Calculated properties

According to HSE06@PBE, ZnHgPI in Pmm2 (+2% biaxial strain in the (001) plane) has a theoretical minimum direct energy gap of 2.069 eV.
At the DFT (PBE) level, a two-dimensional structure of TiHfS6 shows a theoretical minimum direct energy gap of 0.598 eV.
At the HSE06@PBE level, ZnMg5O6 in P31m shows a theoretical minimum direct energy gap of 4.725 eV.
According to DFT (PBE), ZrO2 in P42/nmc has a theoretical minimum direct energy gap of 4.115 eV. Experimentally, ZrO2 (tetragonal, P42/nmc) has a smallest direct gap of 5.87 eV (film, nanostructure, 5 nm layers in Al2O3 nanolaminate, Al2O3 absorption subtracted, optical transmission and reflection).
According to DFT (PBE), ilmenite-type sodium niobate in R-3 (+1% uniaxial strain along [11-20]) has a theoretical minimum direct energy gap of 4.031 eV. Experimentally, unstrained NaNbO3 (Pbcm) has a smallest direct gap of 4.45 eV (295 K, spectroscopic ellipsometry).
According to GW (G0W0@PBEsol), barium titanate (BaTiO3) in Amm2 has a theoretical minimum direct energy gap of 4.114 eV. In experiments on BaTiO3 (P4mm), the smallest direct gap is 3.05 eV (298 K, optical absorption).
At the HSE06 hybrid DFT level, Zn2CdMgO4 in P3m1 shows a theoretical minimum direct energy gap of 1.849 eV.
At the DFT (PBEsol) level, Zn2SeTe in P3m1 shows a theoretical minimum direct energy gap of 0.472 eV. Experiment gives ZnSe0.5Te0.5 (alloy, F-43m) a band gap of 2.12 eV.
According to r²SCAN+D3(BJ), demicheleite-(I) (bismuth sulfoiodide) (-3% uniaxial strain along [100]) has a theoretical minimum direct energy gap of 2.087 eV. Experimentally, unstrained BiSI (Pnma) has a smallest direct gap of 1.63 eV (room-temperature photoluminescence peak).
According to HSE06@PBE, Cs2ClBr in C2/m (+0.8% biaxial strain in the (001) plane) has a theoretical minimum direct energy gap of 5.526 eV.
According to r2SCAN meta-GGA, ZrZnCu2Se4 in I-42m has a theoretical minimum direct energy gap of 1.003 eV.
At the r²SCAN+D3(BJ) level, Ga2TeSe in P3m1 shows a theoretical minimum direct energy gap of 0.487 eV. When GaTe0.5Se0.5 (alloy, monoclinic, C2/m) is measured, the band gap is 1.8 eV (nanostructure, photoluminescence).